Simulation summary

Crystal & Space group & System & measured & Functional & Remark & Result \\
\hline
Sn2Te2Se & R-3m & sheet, 2 layers & - & rVV10 & - & cleavage energy E_cl 0.49 J m-2 \\
ordered Sn₀.₅Ge₀.₅Se₂ & P1 & - & - & r²SCAN0 & - & calculated band-gap energy 3.14 eV \\
Cu₂La₂O₅ & Pbam & cadmium-for-copper substitution, 1 in 8 & - & DFT-LDA & doubtful: it includes the strain energy of another functional's geometry & substitutional energy 0.61 eV \\
AgTiZn₆ & P4/mmm & magnesium-for-titanium substitution, 1 in 4 & - & HSE06 hybrid DFT & - & substitutional energy 0.82 eV \\
ordered Zn₀.₇₅Hg₀.₂₅S & P6₃mc & - & - & r2SCAN meta-GGA & - & cell volume per atom 21.0 A^3/atom \\
BaRu2O6 & Pbam & (010) surface, 10.1 Å film & - & DFT (PBEsol) & - & surface energy σ 1.15 J m-2 \\
Ga6P3As2Sb & Cm & Ge substituting for As (site 2 of 2), 1 in 6 & - & HSE06 hybrid DFT & - & calculated maximum bandgap in the neighbourhood of the Fermi energy 0.765 eV; calculated HOMO-LUMO gap 0.000 eV \\
MoNb₈Rh₇ & Cmmm & far pair & - & HISS & doubtful: it includes the strain energy of another functional's geometry & defect pairing energy (negative when pairing is favourable) -1.049 eV \\
Ca₂CdPSb & Cmc2₁ & - & - & HSE06 hybrid DFT & - & median of the optical transition energies 3.846 eV \\
SrInAlTe4 & P4/nbm & (100) surface, 4.1 Å film & - & DFT (PBEsol) & - & CBM depth below vacuum 3.76 eV \\
ordered Ga₀.₅Al₀.₅P₀.₅Sb₀.₅ & P3m1 & neutral gallium-on-phosphorus antisite defect (site 1 of 3), 48-atom cell & - & HSE06 hybrid DFT & doubtful: the moment doesn't fit the electron count, so bands are partly filled on this k-mesh & calculated HOMO-LUMO gap 0.000 eV; total spin moment m_s of the cell 1 μB; largest local spin magnetic moment μ_spin 0.167 μB \\
Hf₂S₆Ti & P3̄1m & freestanding sheet, 1 layer & - & rev-vdW-DF2 & - & CBM depth below vacuum 5.65 eV \\
1T-PtS₂ & - & silicon-for-sulfur substitution, 1 in 18 & - & r²SCAN+D3(BJ) & doubtful: the k-mesh, or the interpolation on it, may be too coarse & c-axis lattice parameter 4.831 angstrom; volume change per atom -5.624 % \\
CSi₇Sn₈ & P1 & neutral tin-on-silicon antisite defect (site 7 of 7), 32-atom cell & - & r2SCAN meta-GGA & - & average nearest-neighbor outward relaxation at the defect site 0.166 angstrom; largest displacement magnitude among host-lattice atoms 0.198 angstrom \\
Sr5In3 & Fmmm & - & - & r2SCAN meta-GGA & - & density of states within about 0.4 eV of the Fermi energy 0.976 states/eV per atom \\
O₂Sc₄Sn₃Y₂ & I4/mmm & germanium-for-tin substitution (8-fold site), 1 in 9 & - & optPBE-vdW & doubtful: it includes the strain energy of another functional's geometry & substitutional energy -0.55 eV \\
HINa₂S & P2₁/m & phosphorus-for-sulfur substitution, 1 in 8 & - & r2SCAN meta-GGA & - & total spin moment m_s of the cell 1 μB \\
PtTe₂ & C2/m & freestanding sheet, 2 layers & - & rVV10 & - & ⟨d_NN⟩ 2.739 angstrom; z_max − z_min of the atomic positions 8.899 angstrom; mean layer spacing 6.019 angstrom \\
Cr₄MoNb & F4̄3m & tungsten-for-molybdenum substitution, 1 in 4 & - & DFT (PBEsol) & - & density of states within about 0.4 eV of the Fermi energy 1.278 states/eV per atom \\
BiSbSc₂Te₆ & Cm & freestanding sheet, 1 layer & - & HSE06+D3 & - & ⟨d_NN⟩ 2.907 angstrom; z_max − z_min of the atomic positions 7.237 angstrom; lattice parameter a 4.181 angstrom; b lattice parameter 7.432 angstrom \\
ordered MoS₁.₅Te₀.₅ & C2/m & - & - & DFT-LDA & doubtful: it includes the strain energy of another functional's geometry & ΔH_f -0.88 eV per atom \\
MoSiTa(010) surface & Ima2 & 9.0 Å film & - & vdW-DF-cx & doubtful: it includes the strain energy of another functional's geometry & surface energy σ 3.38 J m-2 \\
Hf₅MgN₆(010) surface & C2/m & 4.7 Å film & - & BEEF-vdW & - & vacuum work function 3.85 eV \\
CaAuBi & F-43m & (110) surface, 4.8 Å film & - & PET-OMAD-S (machine-learned potential) & - & surface energy σ 0.67 J m-2 \\
Bi3InSe6 & P21/m & S substituting for Se (site 2 of 6), 1 in 24 & Bi1.5In0.5Se3 (alloy, R-3m): band gap = 0.6 eV (film, optical) & HSE06 hybrid DFT & - & calculated maximum bandgap in the neighbourhood of the Fermi energy 0.990 eV; calculated HOMO-LUMO gap 0.990 eV \\
MgZr2In5 & Pbam & - & - & r²SCAN+rVV10 & - & density of states within about 0.4 eV of the Fermi energy 0.382 states/eV per atom \\
CaI2 & R-3m & Se substituting for I, 1 in 24 & undoped CaI2 (P-3m1): band gap = 6.0 eV & rVV10 & - & calculated maximum bandgap in the neighbourhood of the Fermi energy 2.866 eV; calculated HOMO-LUMO gap 0.228 eV \\
AsCa & P6̄2m & - & - & DFT (PBEsol) & - & density of states within about 0.4 eV of the Fermi energy 0.143 states/eV per atom \\
BaS & P6₃/mmc & - & BaS (Fm-3m): volume = 32.58 Å³/atom (diffraction) & SevenNet-l3i5 (machine-learned potential) & - & cell volume per atom 33.3 A^3/atom \\
La2MnRh3Sb4 & P-4m2 & neutral Sb-on-Rh antisite (4-fold site), 30-atom cell, from the pure elements & - & DFT (PBEsol) & - & E_form 2.00 eV \\
KEuSiS4 & P21/m & Sb substituting for Si, 1 in 4 & - & HSE06 hybrid DFT & - & total spin moment m_s of the cell 25 μB; largest local spin magnetic moment μ_spin 6.398 μB \\
AsBaCu(001) surface & P2₁3 & 9.9 Å film & - & DFT (PBEsol) & - & CBM depth below vacuum 2.15 eV \\